zinc blende ZnS (F-43m): calculated and measured properties

Lattice constant a: calculated: LDA 5.304 Å | experiment: 5.409 Å (sphalerite (zinc blende))
Highest zone-center phonon (calculated without LO-TO splitting): calculated: LDA 292.4 cm⁻¹ | experiment: 277 cm⁻¹ (Raman scattering at room temperature); 276.9 cm⁻¹ (inelastic neutron scattering at room temperature); 277.5 cm⁻¹ (16 K, Raman scattering); 278 cm⁻¹ (at 16 K, by Raman scattering)
Volume: calculated: Stillinger-Weber (force field) 19.75 Å³/atom; PET-OMAD-S (machine-learned potential) 19.22 Å³/atom; PET-OMat-S+D3(BJ) (machine-learned potential) 19.46 Å³/atom; PBEsol 19.38 Å³/atom; PET-MAD-S 1.6+D3(BJ) (machine-learned potential) 19.27 Å³/atom; PBEsol+D3(BJ) 18.72 Å³/atom; LDA 18.66 Å³/atom | experiment: 19.09 Å³/atom (diffraction); 19.78 Å³/atom (diffraction); 20.51 Å³/atom (diffraction)
Electronic dielectric constant: calculated: LDA 6.122; PBEsol 6.079 | experiment: 5.14 (zincblende); 5.13 (cubic)
Density: calculated: LDA 4.335 g/cm³ | experiment: 4.102 g/cm³ (zincblende, 298 K, given as specific gravity); 4.088 g/cm³ (cubic, single crystal, 298 K)
Band gap: calculated: PBE+D3(BJ)+SOC 2.33 eV; r2SCAN 2.87 eV; PBEsol+D3(BJ) 2.19 eV; GLLB-SC 3.92 eV; MS2 2.71 eV; PBE 2.36 eV; LDA 2.13 eV; PBEsol 2.21 eV; GW (G₀W₀@PBE) 3.48 eV; HSE06@PBE 3.56 eV; PBE0@PBE 4.29 eV; WC 2.18 eV | experiment: 3.6 eV (sphalerite, at Γ)